{"formula": "β-Ba2TiO4", "experiment": "density 5.3 g/cm³ (pycnometric)", "xc": "HSE06", "calculated Eg^dir [eV]": 5.88, "calculated band gap in the presence of spin-orbit coupling [eV]": 5.76, "theoretical density [g/cc]": 5.15, "E_compound − E_competing phases [meV/atom]": -41}
{"formula": "BiO2", "sg": "C2/c", "experiment": "optical gap 2.0 eV (monoclinic, powder, UV-Vis diffuse reflectance), band gap 2.0 eV (powder)", "xc": "r2SCANh", "calculated Eg^dir [eV]": 2.50, "calculated band gap in the presence of spin-orbit coupling [eV]": 2.41, "theoretical density [g/cc]": 9.43, "E_compound − E_competing phases [meV/atom]": 2}
{"formula": "Sc3Ga5O12", "sg": "Ia-3d", "xc": "r2SCANh", "calculated Eg^dir [eV]": 5.21, "theoretical density [g/cc]": 5.30, "E_compound − E_competing phases [meV/atom]": 51}
{"formula": "CdGa4Sb4Se", "sg": "R3m", "xc": "HSE06", "calculated Eg^dir [eV]": 0.69, "theoretical density [g/cc]": 5.48, "E_compound − E_competing phases [meV/atom]": 7}
{"formula": "Cs2SmF5", "sg": "Pnma", "xc": "HSE06", "remark": "4f levels left out", "calculated Eg^dir [eV]": 8.69}
{"formula": "AlTaO4", "sg": "C2/m", "xc": "HSE06", "calculated Eg^dir [eV]": 6.08}
{"formula": "Mg2ZnBN3", "sg": "P63/mmc", "xc": "HSE06", "calculated Eg^dir [eV]": 2.10}
{"formula": "RbNa2TaO4", "sg": "I-42m", "xc": "HSE06", "calculated Eg^dir [eV]": 5.70}
{"formula": "sillenite Bi12SiO20", "experiment": "band gap 3.4 eV (80 K, photocurrent excitation)", "xc": "HSE06", "calculated Eg^dir [eV]": 3.90, "calculated band gap in the presence of spin-orbit coupling [eV]": 3.23}
{"formula": "wolframite-type ScNbO4", "sg": "P2/c", "experiment": "band gap 4.8 eV (monoclinic wolframite-type, powder, UV-vis diffuse reflectance)", "xc": "HSE06", "calculated Eg^dir [eV]": 5.17, "calculated band gap in the presence of spin-orbit coupling [eV]": 5.13}
{"formula": "Ba(OH)I", "sg": "P63mc", "xc": "HSE06+D3", "calculated Eg^dir [eV]": 5.10, "theoretical density [g/cc]": 4.64, "E_compound − E_competing phases [meV/atom]": 43}
{"formula": "La2PtO4", "sg": "I4/mmm", "xc": "HSE06", "calculated Eg^dir [eV]": 2.29}
{"formula": "pyrochlore Y2Hf2O7", "xc": "HSE06", "calculated Eg^dir [eV]": 4.77}
{"formula": "SnNbO4", "sg": "Cm", "xc": "r2SCAN", "calculated Eg^dir [eV]": 1.63}
{"formula": "Cu2In2Se3S", "sg": "C2", "experiment": "CuInS0.5Se1.5 (alloy, I-42d): band gap 1.0 eV (film, spray pyrolysis)", "xc": "HSE06", "calculated Eg^dir [eV]": 0.88}
{"formula": "LaCuOTe", "sg": "P4/nmm", "experiment": "band gap 2.3 eV (ZrCuSiAs type, direct)", "xc": "HSE06", "calculated Eg^dir [eV]": 2.21}